First-principles data

crystal, space group, system, functional, remark, cell volume per atom [Å^3/atom], experiment
Ru2CuAl, P4/mmm, -, DFT-PBEsol, -, 12.8, -
Mn₂₃C₆, Fm3̄m, under 1.5 GPa pressure, DFT-PBEsol, doubtful, 9.2, "Mn23C6 (Fm-3m) at ambient pressure: volume = 10.25 Å³/atom (298 K, diffraction)"
In₃B₃PSb₅, Pmm2, -, DFT-PBEsol, -, 20.7, -
SnHfS₂Te₂, Imma, -1.2% isotropic strain within the (001) plane, DFT-PBEsol, -, 26.3, -
VNbTi₂O₈, Pmmm, -, BLYP, -, 11.3, -
Pd₃TiSi₅, Imm2, -, MACE-MPA-0 (machine-learned potential), -, 16.6, -
Bi₂Ca₄O, I4/mmm, [100] axis strained uniaxially by +1%, DFT-PBEsol, -, 26.0, -
Mo₄WSc, C2/m, [001] axis strained uniaxially by +2%, DFT (r2SCAN), -, 16.5, -